DFT results

compound	symmetry	case	method	remark	result	experimental value
YCoS3	Pm-3m	-	DFT (PBE)	doubtful	spin polarisation near the Fermi level -34.66 %; largest spin moment on one atom 0.293 μB	-
VTiO4	Pc, #7	(010) biaxial strain, ε = -1.5%	DFT (PBEsol)	doubtful: the average over energy may be far from the value at the Fermi level itself, and can even change the other way	spin polarisation near the Fermi level 79.68 %	-
Co2CdO3	Cm, #8	-	DFT (PBE)	-	spin polarisation near the Fermi level -85.34 %; largest spin moment on one atom 2.556 μB	-
FeMgO3	R-3, #148	-	LAK	-	spin polarisation near the Fermi level -100 %; largest spin moment on one atom 1.789 μB	-
CuMg4O5	I4/m, #87	-	r2SCAN meta-GGA	doubtful	spin polarisation near the Fermi level -100 %	-
CoSb2Te4	-	sheet, biaxial in-plane strain ε = -0.75%	DFT (PBE)	-	spin polarisation near the Fermi level 62.34 %; largest spin moment on one atom 0.899 μB; energy relative to the unstrained cell 0.895 meV/atom; mean in-plane stress, positive in tension -0.897 N/m	-
Co3Fe5B4	Cm, #8	(010) biaxial strain, ε = -0.8%	DFT-LDA	-	spin polarisation near the Fermi level -16.16 %; largest spin moment on one atom 1.611 μB; energy relative to the unstrained cell 1.927 meV/atom; mean in-plane stress, positive in tension -4.270 GPa	-
WVSc	Imma, #74	-	DFT (PBE)	-	spin polarisation near the Fermi level -12.44 %; largest spin moment on one atom 0.512 μB	-
AlVO3	R-3, #148	(0001) biaxial strain, ε = -1.5%	revPBE	-	spin polarisation near the Fermi level 99.84 %; largest spin moment on one atom 1.753 μB	-
Ru2SrBaO6	Imm2, #44	(001) biaxial strain, ε = -2%	DFT-LDA	-	spin polarisation near the Fermi level 4.09 %; largest spin moment on one atom 0.368 μB; mean in-plane stress, positive in tension -6.487 GPa	-
Pb2TiBeSr	P4/nmm, #129	(001) plane strained biaxially by +1.5%, remaining dimensions unchanged	DFT (PBE)	-	spin polarisation near the Fermi level -3.08 %; energy relative to the unstrained cell 3.176 meV/atom	-
Ba2CoMoO6	Fm-3m	-	r2SCAN meta-GGA	-	spin polarisation near the Fermi level -100 %; largest spin moment on one atom 2.713 μB	ordered moment = 2 μB (for Co, 4 K, neutron diffraction)
GaAu2Gd2P	P-6m2, #187	-	DFT (PBEsol)	doubtful	spin polarisation near the Fermi level 29.52 %	-
ordered Co2Si0.75Ge0.25	Pm, #6	-1% axial strain in the [010] direction	DFT (PBEsol)	-	spin polarisation near the Fermi level -5.80 %; largest spin moment on one atom 0.309 μB; energy relative to the unstrained cell 1.039 meV/atom; uniaxial stress, positive in tension -2.960 GPa	-
Hf2NbCr2N5	R3m	-3% biaxial strain in the (0001) plane, other dimensions held	DFT-LDA	-	spin polarisation near the Fermi level 28.33 %; mean in-plane stress, positive in tension -23.98 GPa	-
MnCo	R-3m, #166	+3.6% [11-20]/[0001] shear strain	DFT (PBEsol)	doubtful: the cells may be in different spin or electronic states, so their differences needn't come from the stated change	spin polarisation near the Fermi level -2.61 %	-
Fe2BiScO6	R3, #146	ferromagnetic configuration	DFT-LDA	doubtful	spin polarisation near the Fermi level -88.64 %	-
VYSe4	P-6m2, #187	in the BiVSe4 lattice	optB88-vdW	-	spin polarisation near the Fermi level 5.05 %; largest spin moment on one atom 1.177 μB	-
Co4Fe3Mn	Cm, #8	(001) biaxial strain, ε = +1.6%	DFT (PBEsol)	-	spin polarisation near the Fermi level -33.23 %; largest spin moment on one atom 2.667 μB; energy relative to the unstrained cell 6.056 meV/atom; mean in-plane stress, positive in tension 5.574 GPa	-
NbVS4	P-6m2, #187	-	optB86b-vdW	doubtful	spin polarisation near the Fermi level -18.45 %	-
Co2Ir	C2/c, #15	(001) biaxial strain, ε = -0.75%	DFT (PBE)	-	spin polarisation near the Fermi level 0.79 %; largest spin moment on one atom 1.517 μB; energy relative to the unstrained cell 2.261 meV/atom; mean in-plane stress, positive in tension -3.615 GPa	-
SnRuBa2O6	P4/mmm, #123	(001) biaxial strain, ε = -0.5%	DFT (PBEsol)	doubtful	spin polarisation near the Fermi level 6.86 %; largest spin moment on one atom 0.157 μB	-
HfMnPTe2	-	sheet	RPBE	doubtful	spin polarisation near the Fermi level 4.42 %	-
Nd2SbO2	I4/mmm	+1% biaxial strain in the (110) plane	DFT (PBE)	-	spin polarisation near the Fermi level 91.33 %; largest spin moment on one atom 2.906 μB	-